MgZn4S3Se2 (R3m), +1.2% uniaxial strain along [1-100] | HSE06 | average volume per atom: 21.9 Å³ per atom
BaPtAu4 (Cmmm) | HSE06 | average volume per atom: 21.6 Å³ per atom
KTaO3 (R-3) | optB88-vdW | average volume per atom: 15.1 Å³ per atom; vs expt.: KTaO3 (Pm-3m): volume = 12.69 Å³/atom (298 K, diffraction)
L10 PtMn, uniaxial strain ∥ [001]: +1.6% | r2SCAN | average volume per atom: 14.8 Å³ per atom; vs expt.: unstrained PtMn (P4/mmm): volume = 14.66 Å³/atom (diffraction)
ordered Sr₀.₅Ca₀.₅O (P4/mmm), 3/3 SL | rigid-ion Morse (force field) | average volume per atom: 15.3 Å³ per atom
Ca2SSe (R-3m), +0.75% uniaxial strain along [0001] | MS-PBEl | average volume per atom: 25.6 Å³ per atom
In₃Al₂P₃N₂ (R3m) | PBEsol | average volume per atom: 19.0 Å³ per atom
GeSi7 (P3m1) | PBEsol | average volume per atom: 20.3 Å³ per atom
Nb₄Rh₄Sn₃Sb (P4̄3m), biaxially strained by +0.5% in the (111) plane | r²SCAN+SOC | average volume per atom: 19.7 Å³ per atom
spinel magnesium orthogermanate, biaxially strained by +2% in the (001) plane | rigid-ion Morse (force field) | average volume per atom: 10.6 Å³ per atom; vs expt.: unstrained Mg2GeO4 (Fd-3m): volume = 10.01 Å³/atom (diffraction)
NaLiSrSe₂ (P3m1) | PBEsol | average volume per atom: 25.1 Å³ per atom
BaScGeF (P4/nmm) | r2SCAN | average volume per atom: 25.3 Å³ per atom